| compound | space group | system | method | remark | result | observed |
|---|---|---|---|---|---|---|
| orthorhombic Sc2AgCu intermetallic | Cmcm | - | r2SCAN+D3(BJ)-ATM | - | calculated bandgap energy 0.0 eV | - |
| rhombohedral barium silicofluoride | R-3m | - | HSE06 | - | lattice parameter a 7.239 Å; unit-cell edge length c 7.021 Å; ρ 4.368 g/cm3; average nearest-neighbor distance ⟨d_NN⟩ 1.836 Å | a = 7.189, c = 7.015 Å (diffraction), density = 4.29 g/cm³ (294 K) |
| Au2ZnGeTe4 | I-4 | - | PET-OMat-S (machine-learned potential) | - | V/N 31 Å³ per atom | - |
| trigonal lutetium indium aluminum oxide (LuInAl2O6) | P-3m1 | - | r²SCAN | - | formation enthalpy -3.0 eV atom⁻¹ | - |
| CsRbHOCl | P1 | - | PBEsol | - | formation enthalpy -1.6 eV atom⁻¹ | - |
| orthorhombic Y4AsBiSb2 | Cmmm | -3.6% biaxial strain parallel to (001), zero out-of-plane strain | MACE-MPA-0 (machine-learned potential) | - | ΔE vs. the undeformed cell 36.37 meV atom⁻¹; mean in-plane stress σ_∥ (positive = tensile) -6.072 GPa | - |
| rhombohedral cadmium scandium bismuth oxide (Cd2ScBiO6) | R3 | - | r²SCAN | - | V/N 13 Å³ per atom | - |
| cubic carbon | Fd-3m | shear strain of +1.12% between the [001] and [110] directions | AIREBO (force field) | - | ΔE vs. the undeformed cell 1.662 meV atom⁻¹; shear stress 8.447 GPa | - |
| monoclinic potassium calcium tin sulfide (K2CaSnS4) | P2/m | - | BEEF-vdW | - | hole effective mass m_h* harmonically averaged over directions 0.648 m_e; isotropic shear modulus μ (Hill approximation) 23.80 GPa; VRH Young's modulus 58.84 GPa; Hill-averaged Poisson ratio 0.236; v_L (polycrystal) 4.881 km/s | - |
| tetragonal Ag2CuSiTe4 | I-42m | - | MACE-MPA-0 (machine-learned potential) | - | formation enthalpy -0.1 eV atom⁻¹ | - |
| orthorhombic Cd3STe2 | Imm2 | -3% biaxial strain parallel to (001), zero out-of-plane strain | Stillinger-Weber (force field) | without LO-TO splitting | highest Γ-point phonon frequency 366 cm-1 | - |
| orthorhombic Ca2Au3Ga intermetallic | Pmm2 | - | r²SCAN | - | K_0 62 GPa | - |
| orthorhombic BeCd3Se2Te2 | Pmm2 | - | HSE12s | - | calculated E_g^dir 1.587 eV | - |
| weberite-type La3TaO7 | - | +1% uniaxial deformation along [100] | PET-OMat-S (machine-learned potential) | - | V/N 15 Å³ per atom | - |
| tetragonal MgZn4Se2Te3 | I-4m2 | - | LDA | - | calculated E_g^dir 0.954 eV | - |
| tetragonal YTeCl | P4/nmm | - | PET-OMat-S+D3(BJ) (machine-learned potential) | - | wavenumber of the lowest-lying optical phonon at the Brillouin zone centre (negative if imaginary) 78.37 cm-1; average lattice thermal conductivity at 300 K 4.322 W/mK; lattice thermal conductivity κ_⊥ (normal to c) at 300 K 4.901 W/mK; lattice contribution to the c-axis thermal conductivity at 300 K 3.163 W/mK; isotropic average of the lattice thermal conductivity tensor at 300 K in the absence of isotopic disorder 4.401 W/mK | - |
| Y2Ir2Cu | Immm | -3% uniaxial strain along [010] | r²SCAN | - | V/N 19 Å³ per atom | - |
| monoclinic In2TeS4 | C2/m | (001) plane strained biaxially by -0.75% | PBEsol+D3(BJ) | doubtful: it relaxed to a cell whose proportions differ from the given one's by over 8% | V/N 23 Å³ per atom | - |
| monoclinic InGaAl4P2Sb4 | Cm | - | PET-OMat-S (machine-learned potential) | - | formation enthalpy -0.2 eV atom⁻¹ | - |
| trigonal zirconium niobium titanium nitride (ZrNbTiN3) | P-3m1 | - | PBEsol | doubtful | bulk resistivity at room temperature 76 uOhm cm | - |
| trigonal Hf3S3SeTe2 | P31m | - | vdW-DF3-opt2 | - | DOS within ~0.2 eV of E_F 0.107 states/eV per atom | - |
| rhombohedral Mo2SSe2Te | R3m | (0001) plane strained biaxially by -2.4% | LDA | - | calculated bandgap energy 0.7 eV | - |
| tetragonal strontium gallium sulfide | I422 | - | r2SCAN+D3(BJ)-ATM | - | hole effective mass m_h* harmonically averaged over directions 0.857 m_e | - |
| tetragonal potassium rhodium phosphide (KRh2P2) | I4/mmm | - | rVV10 | - | formation enthalpy -0.7 eV atom⁻¹ | - |